{"compound": "double perovskite Ba2ZnMoO6", "method": "DFT-PBEsol", "bulk modulus K [GPa]": 142}
{"compound": "rhombohedral Sn3Si3N8", "space_group": "R-3m", "method": "MACE-MPA-0 (machine-learned potential)", "single-crystal elastic constant C44 [GPa]": 92.15, "polycrystalline Poisson's ratio ν (Hill average)": 0.268, "Vickers hardness predicted by an empirical model [GPa]": 16.29, "isotropic aggregate VP [km/s]": 7.506, "transverse acoustic velocity vT in polycrystalline form [km/s]": 4.229, "Debye temperature from elastic constants [K]": 632.4}
{"compound": "Mg2ZrPt4Ge", "space_group": "P4/mmm", "method": "rVV10", "calculated band gap Eg [eV]": 0.00}
{"compound": "Sn2SiC", "space_group": "P3m1", "system": "+2% uniaxial strain along [0001]", "method": "hybrid DFT (HSE06)", "remark": "without LO-TO splitting", "ω_max(Γ) [cm-1]": 540}
{"compound": "rhombohedral Ba2Rh2Si", "space_group": "R-3m", "method": "DFT-PBEsol", "single-crystal elastic constant C11 [GPa]": 81.87, "single-crystal elastic constant C12 [GPa]": 27.77, "single-crystal elastic constant C13 [GPa]": 2.49, "single-crystal elastic constant C33 [GPa]": 25.83, "single-crystal elastic constant C44 [GPa]": -2.85}
{"compound": "orthorhombic WMoGeSi3", "space_group": "Amm2", "method": "hybrid DFT (HSE06)", "density of states N(E) averaged over approximately EF ± 0.2 eV [states/eV per atom]": 0.054}
{"compound": "monoclinic GaNbO4", "space_group": "C2/m", "system": "(001) plane strained biaxially by -1.5%", "method": "DFT (r2SCAN)", "cell volume per atom [Å³/atom]": 12.2, "lab value": "unstrained GaNbO4 (C2): volume 12.59 Å³/atom (diffraction)"}
{"compound": "NbRhSn", "space_group": "F-43m", "method": "hybrid DFT (HSE06)", "calculated minimum direct band gap [eV]": 1.569}
{"compound": "AlB2-type TaB2", "space_group": "P6/mmm", "system": "-2% uniaxial strain along [11-20]", "method": "DFT-PBEsol", "density of states N(E) averaged over approximately EF ± 0.2 eV [states/eV per atom]": 0.336, "average Fermi velocity [10⁵ m/s]": 8.790, "strain energy Es [meV/atom]": 6.408, "applied uniaxial stress (σ > 0 for tension) [GPa]": -11.72}
{"compound": "tetragonal Cs4Li4Te3S", "space_group": "I4mm", "method": "hybrid DFT (HSE06)", "calculated minimum direct band gap [eV]": 3.105}
{"compound": "Zr3S5Te", "space_group": "P3m1", "system": "at 6 GPa", "method": "HSE06+D3(BJ)", "cell volume per atom [Å³/atom]": 20.2}
{"compound": "InPbCrF6", "space_group": "P3", "method": "rVV10", "remark": "doubtful", "mh* (harmonic average over directions) [m₀]": 3.347}